compound; symmetry; case; functional; remark; result; experiment
Sc3LuC3; Cc; -; r2SCAN+SOC; -; hole effective mass mh* harmonically averaged over directions 0.197 mₑ; -
PtSiS; -; (100) film, about 9 Å thick, with Se for the outermost S; hybrid DFT (HSE06); -; calculated band-gap energy 0.68 eV; -
FeSi-type RuSi; -; -; HISS; -; "calculated largest gap near EF 1.010 eV; calculated gap between the highest occupied and lowest unoccupied levels 1.010 eV"; band gap = 0.31 eV (activated resistivity)
Cd2MgSTe2; P3m1; -; PET-MAD-S 1.6+D3(BJ) (machine-learned potential); -; "elastic stiffness constant C44 11.92 GPa; Poisson's ratio νH in the Hill approximation 0.352; polycrystalline longitudinal elastic wave velocity vl 3.606 km s⁻¹; polycrystalline shear wave velocity 1.722 km s⁻¹; Debye temperature from elastic wave velocities 184.3 K"; -
2H-WS2; P63/mmc; Pb substituting for W, 1 in 8; mBEEF; doubtful: it includes the strain energy of another functional's geometry; substitution energy 6.90 eV; -
In6NP2As3; P1; neutral missing indium atom (site 2 of 6), 24-atom cell, from the pure elements; DFT-PBEsol; -; formation energy 3.37 eV; -
Ta2S; -; V substituting for Ta (13-fold site) in a sheet, 12.5% V; DFT (r2SCAN); -; "thickness t measured between outermost atomic centres 6.880 Å; avg. dopant–NN distance (13 neighbors) 2.929 Å; per-atom area change ΔA/A0 -1.183 %"; -
PbPd2Sc2; P4/mbm; neutral missing lead atom, 30-atom cell; MS-PBEl; -; density of electronic states g(E) within roughly 0.4 eV on either side of the Fermi level 0.574 states/eV per atom; -
GeAs2; -; neutral missing arsenic atom (site 4 of 4) in a sheet, 48-atom cell; hybrid DFT (HSE06); -; "thickness t measured between outermost atomic centres 5.864 Å; average outward movement of the atoms coordinating the defect site -0.519 Å; maximum host-atom displacement 0.660 Å"; -
Y2AsSb; P63/mmc; (11-20) surface, 6.2 Å film; HSEsol; -; calculated band-gap energy 0.49 eV; -
BaSr2Ca4; P3m1; neutral Ba-on-Ca antisite (next to 3 Ba, 6 Ca and 3 Sr), 28-atom cell, from the pure elements; DFT-PBEsol; -; formation energy -0.02 eV; -
CaMgSbI; -; Bi substituting for Ca in a sheet, 1 in 8; DFT-PBEsol; -; "a 4.620 Å; thickness t measured between outermost atomic centres 10.87 Å; avg. dopant–NN distance (6 neighbors) 3.242 Å; per-atom area change ΔA/A0 1.246 %"; -
Ni5PdCo2; R3m; -; PET-OMat-S (machine-learned potential); -; lowest Γ-point phonon frequency excluding acoustic modes (imaginary reported as negative) 54.00 cm-1; -
hexagonal GaN; -; substitutional rhenium on the gallium site, 4.17% Re; sX-LDA; -; "calculated largest gap near EF 2.197 eV; calculated gap between the highest occupied and lowest unoccupied levels 0.710 eV"; undoped GaN (P63mc): band gap = 3.39 eV (bulk)
PbSe2(100) surface; I4/mcm; 9.6 Å film; r2SCAN+rVV10; -; WF 4.74 eV; -
Zn3Au2(100) surface; Fdd2; 9.2 Å film; DFT (r2SCAN); -; "average distance from each atom to its closest neighbor 2.614 Å; extent of the slab's atomic coordinates along the surface normal 7.331 Å; min. internuclear distance 2.566 Å"; -
AgCu6; R-3; (11-20) surface, 10.2 Å film; DFT-PBEsol; -; density of electronic states g(E) within roughly 0.2 eV on either side of the Fermi level 0.339 states/eV per atom; -
ZnPt2Sc; I4/mmm; neutral scandium-on-platinum antisite defect, 32-atom cell, from the pure elements; r2SCAN+SOC; -; formation energy 1.49 eV; -
TaPd3; P63/mmc; -; DFT-PBEsol; -; V/N 15.0 Å³ per atom; TaPd3 (I4/mmm): volume = 15.01 Å³/atom (diffraction)
PbMgP2; I-42d; -; B3LYP; -; V/N 27.3 Å³ per atom; -
Bi2SSeI2; -; substitutional bromine on the iodine site (site 2 of 2) in a sheet, 1 in 12; hybrid DFT (HSE06); doubtful; ionisation energy 6.62 eV; -
Ga2Ru2Sc(100) surface; P4/mbm; 3.5 Å film; hybrid DFT (HSE06); -; density of electronic states g(E) within roughly 0.2 eV on either side of the Fermi level 0.394 states/eV per atom; -
InB3N3P; Amm2; -; GFN1-xTB (tight binding); -; density of electronic states g(E) within roughly 0.4 eV on either side of the Fermi level 0.296 states/eV per atom; -
Ti2Te3; C2/m; (001) surface, 17.3 Å film; hybrid DFT (HSE06); -; electron affinity 4.25 eV; -